r2SCAN predicts that L12 Zr3Al has a spin moment of Zr of 0.00 μB.
RPBE gives sursassite (Mn2Al3Si3O11(OH)3) a bulk modulus of 111 GPa.
G0W0 from r²SCAN gives La2O2Te [I4/mmm] (r²SCAN-relaxed geometry) a calculated least direct gap of 3.92 eV.
revTPSS gives rock-salt BaO [Fm-3m] an isotropic shear modulus of 36.0 GPa, an isotropic Young's modulus of 92.8 GPa, an isotropic Poisson's ratio of 0.289, an elastic constant C11 of 129 GPa, an elastic constant C12 of 45.6 GPa and an elastic constant C13 of 45.6 GPa. In experiments on it, the shear modulus is 36.7 GPa, the Poisson's ratio is 0.282 (rock salt, 280 K, adiabatic, Hill average of single-crystal constants, ultrasonic pulse), the C11 is 121 GPa (rocksalt) and the C12 is 49 GPa.
vdW-DF2 predicts that pyrite-type RhSe2 has a lattice constant a of 6.330 Å. Experiment gives it a = 5.982 Å (diffraction).
r²SCAN+rVV10 gives BaIn2O4 [P21/c] a cohesive energy of 4.92 eV per atom.
HSEsol gives Ca4LaO(BO3)3 [Cm] a lattice constant a of 8.089 Å, a lattice constant b of 15.910 Å, a lattice constant c of 3.601 Å and a cell angle β of 101.43 degrees. As measured, Ca4LaO(BO3)3 (Cm) has a = 8.166, b = 16.076, c = 3.631 Å (295 K, powder XRD, on the paper's own axes).
r2SCAN gives CaTe2O5 [P21/c] an electronic permittivity of 3.54.
HSE06 gives KZn4(BO3)3 [P2/c] a volume of 13.0 Å³ per atom. In experiments on it, the volume is 12.70 Å³/atom (diffraction).
vdW-DF3-opt2 gives MoPt [Pmma] a volume of 15.1 Å³ per atom.
BEEF-vdW gives BeTe [F-43m] a bulk modulus of 57 GPa. Experimentally, it has a bulk modulus of 66.8 GPa (zinc blende (B3), powder, 300 K).
OFR2 gives Ta2NiS5 [Cmcm] an energy of formation of -1.00 eV per atom.
r²SCANh predicts that fcc Ca [Fm-3m] has an elastic constant C33 of 23.3 GPa, an elastic constant C44 of 18.0 GPa and an elastic constant C66 of 18.0 GPa. When it is measured, the C44 is 16.3 GPa (inelastic neutron scattering).
PBE+D3 gives GdAs [Fm-3m] a lattice constant a of 5.811 Å. In experiments on GdAs (Fm-3m), a = 5.86 Å.
PBE0 predicts that tetragonal CeC2 [I4/mmm] has a spin moment of Ce of 0.94 μB. In experiments on it, the ordered moment is 1.74 μB (for Ce, at 5 K, by neutron diffraction, on a powder).
r2SCAN predicts that fcc Al has a longitudinal speed of sound of 7.36 km/s, a transverse speed of sound of 3.95 km/s and a Debye temperature of 523 K. Experimentally, it has a longitudinal speed of sound of 6.42 km/s (approximate), a transverse speed of sound of 3.1 km/s (torsion wave in bar) and a Debye temperature of 390 K (fcc, calorimetric).
BLYP predicts that LaAu [Pnma] has an energy of formation of -0.98 eV per atom.
rVV10 gives halite (NaCl) an elastic constant C33 of 62.1 GPa, an elastic constant C44 of 12.6 GPa and an elastic constant C66 of 12.6 GPa. Experiment gives NaCl (Fm-3m) a C44 of 12.78 GPa (single crystal, 270 K) and a C66 of 12.8 GPa (single crystal).
r²SCAN0 gives BaZnP2O7 [P-1] a lattice constant a of 5.290 Å, a lattice constant b of 7.332 Å, a lattice constant c of 7.561 Å, a cell angle α of 102.57 degrees, a cell angle β of 92.44 degrees and a cell angle γ of 94.20 degrees.
an optimally tuned hybrid with spin-orbit coupling predicts that NaH3Se2O6 [P21/c] (r²SCAN-relaxed geometry) has a calculated least direct gap of 7.50 eV. As measured, it has an optical gap of 4.95 eV (α, single crystal, 293 K, optical absorption edge).
vdW-DF2 gives YCrO4 [I41/amd] a net moment of 0.17 μB per atom.
OFR2 gives 3C-SiC [F-43m] a bulk modulus of 216 GPa. In experiments on SiC (F-43m), the bulk modulus is 227 GPa (3C, Raman).
PBE+D3 predicts that YAu3 [Pmmn] has a lattice constant a of 4.980 Å, a lattice constant b of 6.086 Å and a lattice constant c of 5.111 Å.
BEEF-vdW, with its ensemble's spread gives Heusler Mn2VAl [Fm-3m] an energy of formation of -0.33 eV per atom.
RPBE predicts that CuSCN [Pbca] has a volume of 17.9 Å³ per atom. Experiment gives it a volume of 16.53 Å³/atom (diffraction).
r²SCAN+D3 predicts that Eu3Sb4S9 [Pnma] has a spin moment of Eu of 6.78 μB.
LAK predicts that Ti2GaN MAX phase has an isotropic shear modulus of 122 GPa, an isotropic Young's modulus of 294 GPa, an isotropic Poisson's ratio of 0.204, an elastic constant C11 of 323 GPa, an elastic constant C12 of 70.0 GPa and an elastic constant C13 of 101 GPa.
r²SCAN+D3 predicts that antifluorite Rb2O [Fm-3m] has a lattice constant a of 6.698 Å. When it is measured, a = 6.74 Å (fluorite, X-ray diffraction).
optB86b-vdW predicts that CeB6 [Pm-3m] has a net moment of 0.11 μB per atom.
AM05 gives orthorhombic Ni4B3 a lattice constant a of 11.795 Å, a lattice constant b of 2.978 Å and a lattice constant c of 6.482 Å. Measurements on it find a = 11.954, b = 2.982, c = 6.568 Å (diffraction, on the paper's own axes).
AM05 gives chalcopyrite AgFeSe2 a lattice constant a of 5.794 Å and a lattice constant c of 10.872 Å.
r2SCAN gives 2H-WSe2 [P63/mmc] a volume of 21.8 Å³ per atom. In the lab, it shows a volume of 20.15 Å³/atom (diffraction).